Simulation summary

Compound; Symmetry; Case; Theory; Remark; Result; experiment
cubic HgIn2S4; Fd-3m, cubic; -; MACE-MPA-0 (machine-learned potential); -; E_form -0.5 eV per atom; -
Al5PAs3Sb; R3m; -; DFT (PBEsol); -; "second-order elastic constant C13 37.00 GPa; second-order elastic constant C33 137.4 GPa; second-order elastic constant C44 32.81 GPa; Voigt-Reuss-Hill Poisson ratio ν_VRH 0.270; empirical-model Hv 5.697 GPa; longitudinal acoustic velocity (polycrystalline average) 5.756 km s⁻¹"; -
MnTe2; Pa-3; -; DFT-LDA; -; cell volume per atom 20 A^3/atom; -
LaTaO4; P-4m2; -; DFT (PBEsol); without LO-TO splitting; ω_max(Γ) 652 cm^-1; LaTaO4 (P21/c): highest zone-centre phonon = 832 cm⁻¹ (polycrystal, 97.5% dense, infrared reflectivity fit)
trigonal Al2Te3; P-3m1, trigonal; -2.4% uniaxial strain along [11-20]; PBE+D3(BJ); -; cell volume per atom 26 A^3/atom; -
hexagonal Lu3V3C5; P63/mmc, hexagonal; -; DFT (PBE); -; cell volume per atom 13 A^3/atom; -
Cr2RhB2; Pnnm; -; DFT (PBE); -; "lattice parameter a 7.100 Å; cell length b 9.233 Å; lattice constant c 2.944 Å"; -
orthorhombic SnPb2S3; Immm, orthorhombic; +3% biaxial strain in the (001) plane; WC; -; "ΔE vs. the undeformed cell 14.11 meV atom⁻¹; mean in-plane stress (negative in compression) 2.925 GPa"; -
alpha-SnS; Pnma; +3% biaxial strain in the (100) plane, other dimensions held; rev-vdW-DF2; -; "average distance from each atom to its closest neighbor 2.652 Å; distance from tin to the closest atom in its first coordination shell 2.652 Å; largest Sn–ligand distance in the first coordination shell 2.715 Å"; -
trigonal ordered TiSe0.5Te1.5; P3m1, trigonal; -; PBE+D3(BJ); -; "polycrystalline shear modulus in the Voigt-Reuss-Hill approximation 13.02 GPa; modulus of elasticity (Hill average) 35.03 GPa; second-order elastic constant C11 70.72 GPa; second-order elastic constant C12 34.96 GPa; second-order elastic constant C13 23.23 GPa; second-order elastic constant C33 47.43 GPa"; -
trigonal ZrWN2; P3m1, trigonal; -; DFT (PBEsol); doubtful: it includes the strain energy of another functional's geometry; E_form -1.2 eV per atom; -
orthorhombic CdHgSeTe; Pmm2, orthorhombic; -2% biaxial strain in the (001) plane; Stillinger-Weber (force field); -; "ΔE vs. the undeformed cell 4.818 meV atom⁻¹; mean in-plane stress (negative in compression) -1.252 GPa"; -